| formula | space group | case | observed | theory | remark | result |
|---|---|---|---|---|---|---|
| Mg6VZnO8 | P4/mmm | neutral Mg monovacancy (site 3 of 3), 32-atom cell | - | HSE | - | calculated widest gap near the Fermi level 2.753 eV; calculated gap between filled and empty levels 2.753 eV; net spin moment of the cell 4 μB; largest spin moment on one atom 1.617 μB |
| YSc4In3N8 | P2/m | neutral In vacancy (site 2 of 2), 32-atom cell | - | HSE | - | calculated widest gap near the Fermi level 1.360 eV; calculated gap between filled and empty levels 0.000 eV; largest spin moment on one atom 0.467 μB |
| Rb3IrO4 | I4/mmm | Cl substituting for O, 6.25% Cl | - | HISS | - | calculated widest gap near the Fermi level 1.958 eV; calculated gap between filled and empty levels 1.958 eV; net spin moment of the cell 7 μB; largest spin moment on one atom 0.842 μB |
| zinc metagermanate | Pnma | Si atom occupying a Ge lattice site, 1 in 8 | - | HSE | - | calculated widest gap near the Fermi level 4.124 eV; calculated gap between filled and empty levels 4.124 eV |
| β-magnesium orthosilicate | - | C atom occupying a Si lattice site, 1 in 8 | undoped Mg2SiO4 (forsterite, Pnma): band gap 8.8 eV | LDA | - | calculated widest gap near the Fermi level 4.295 eV; calculated gap between filled and empty levels 4.295 eV |
| ordered ZnSe0.125Te0.875 | Pmm2 | Cu atom occupying a Zn lattice site (site 5 of 6), 1 in 16 | - | HSE | - | calculated widest gap near the Fermi level 1.726 eV; calculated gap between filled and empty levels 0.000 eV |
| RhSi3As2 | P1 | - | - | ωB97X | doubtful: the k-points may have missed a band edge, or a crossing of bands | calculated widest gap near the Fermi level 5.352 eV; calculated gap between filled and empty levels 5.352 eV |
| HfS3 | P21/m | - | band gap 2.45 eV (monoclinic P2_1/m, single crystal, UV-VIS absorption) | HSE06+D3 | - | calculated widest gap near the Fermi level 1.925 eV; calculated gap between filled and empty levels 1.925 eV |
| petedunnite (CaZnSi2O6) | - | Ga atom occupying a Si lattice site, 1 in 8 | - | RS-DDH | - | calculated widest gap near the Fermi level 4.833 eV; calculated gap between filled and empty levels 2.298 eV; net spin moment of the cell 1 μB; largest spin moment on one atom 0.674 μB |
| IGZO | R3m | B atom occupying a Zn lattice site, 1 in 4 | undoped InGaZnO4 (phase not stated): band gap 3.4 eV | mBEEF | - | calculated widest gap near the Fermi level 1.780 eV; calculated gap between filled and empty levels 0.000 eV |
| ordered GaTe0.5Se0.5 | - | 2D sheet | - | r2SCAN+D3(BJ) | - | calculated widest gap near the Fermi level 1.887 eV; calculated gap between filled and empty levels 1.887 eV |
| CdZn2S2Se | R3m | neutral Zn monovacancy (next to 4 S), 24-atom cell | - | r2SCAN+D4 | - | calculated widest gap near the Fermi level 1.824 eV; calculated gap between filled and empty levels 0.000 eV |